Calculated properties

Q: What does HSE06 give for the (100) face of CaAuZn3 (I4mm) (6.1 Å film)?
A: The computed band-gap energy is 0.00 eV.

Q: What does HSE06 give for Sc8SnSb5 (I-4)?
A: The DOS within ~0.4 eV of EF is 0.823 states/eV per atom.

Task: estimate the SevenNet-0 (machine-learned potential) result for Bi2Fe4SO8 (Pm) (far pair) (remark: not the ground state).
Answer: pair interaction energy (negative = attractive) -0.135 eV

Q: What does PET-OMat-S (machine-learned potential) give for Ba6PtNi (P-31c)?
A: The volume per atom is 49.0 Å³/atom.

Q: What does r2SCAN+D3(BJ)-ATM give for AgSbS (Pnma)?
A: The volume per atom is 26.7 Å³/atom.

Q: What does HSE06+D3 give for a sheet of ZrTeSe4 (P2/m) (1 layer)?
A: The cleaving energy is 0.23 J m-2.

Task: estimate the r2SCAN+SOC result for the (0001) face of Hf6In2N (P-3m1) (5.1 Å film).
Answer: WF 4.34 eV

Task: estimate the rev-vdW-DF2 result for RbKSe5 (Cm).
Answer: average electron effective mass 0.57 m₀

Q: What does N12-SX give for alpha-NiMoO4?
A: The computed largest spacing between adjacent energy levels near the Fermi level is 3.737 eV, the computed energy gap between occupied and unoccupied states is 3.737 eV and the largest local magnetic moment (spin contribution) is 1.695 Bohr magnetons.
In the lab, NiMoO4 (C2/m) shows an optical gap of 2.81 eV (powder, UV-Vis diffuse reflectance) and an ordered moment of 1.45 μB (for Ni, 1.5 K, neutron powder diffraction).

Q: What does r2SCAN give for a neutral interstitial O atom (O_i) in ScHf2Mn9 (C2/m) (36-atom cell) (remark: doubtful)?
A: The DOS within ~0.4 eV of EF is 0.835 states/eV per atom, the spin polarization near EF is -36.10 %, the net spin magnetic moment per cell is 71.9 Bohr magnetons and the largest local magnetic moment (spin contribution) is 3.575 Bohr magnetons.

Q: What does PBEsol give for ZnCuSn2O6 (R3)?
A: The DOS within ~0.4 eV of EF is 0.274 states/eV per atom, the spin polarization near EF is -87.37 % and the largest local magnetic moment (spin contribution) is 0.624 Bohr magnetons.

Task: estimate the LDA result for TiCuAl6 (P4/mmm).
Answer: DOS within ~0.4 eV of EF 0.513 states/eV per atom

Q: What does MEAM (force field) give for Ti3Pd4 (I4/mmm) (remark: doubtful: the cell is unstable against strain in DFT)?
A: The elastic constant C44 is 76.10 GPa and the Poisson's ratio (Voigt–Reuss–Hill average) is 0.352.

Q: What does LDA give for Cr2Pd2Ag3Au (Fmmm) (remark: doubtful: it includes the strain energy of another functional's geometry)?
A: The ΔEf is 0.21 eV/atom.

Task: estimate the HSE06 result for the (100) surface of MgHg2Zn2Te5 (I-4m2) (4.5 Å film).
Answer: IP 5.56 eV

Task: estimate the r2SCAN result for the (001) face of D0a NbNi3 (9.0 Å film).
Answer: specific surface energy 2.63 J m-2

Q: What does v2-sregTM give for the (100) face of D022 VPd3 (I4/mmm) (7.6 Å film) (remark: not the ground state; doubtful)?
A: The WF is 4.79 eV.

Task: estimate the MS-B86bl result for the (010) face of PbFe2HfO6 (Pmn21) (11.1 Å film) (remark: not the ground state).
Answer: magnetization M 1.00 μB/atom

Task: estimate the vdW-DF3-opt1 result for Hf4MoGe3 (C2/c).
Answer: DOS within ~0.4 eV of EF 0.564 states/eV per atom

Q: What does PBEsol give for a Pb-on-Y substitution (PbY) in M'-type YTaO4 (1 in 4)?
A: The energy of substitution is 7.88 eV.

Q: What does r2SCAN give for the (100) face of V10Mo (C2/m) (5.3 Å film)?
A: The specific surface energy is 2.99 J m-2.

Q: What does v2-sregTM give for the (010) surface of PtAl3 (Pnma) (11.5 Å film)?
A: The WF is 3.98 eV.

Q: What does HSE06 give for a Hg-on-Zn substitution (HgZn) in MgCdZnSe3 (Cm) (1 in 6)?
A: The computed largest spacing between adjacent energy levels near the Fermi level is 2.175 eV and the computed energy gap between occupied and unoccupied states is 2.175 eV.

Q: What does vdW-DF3-opt2 give for a two-dimensional (2D) nanosheet of AuHS (Aem2) (2 layers)?
A: The electron affinity is 3.21 eV.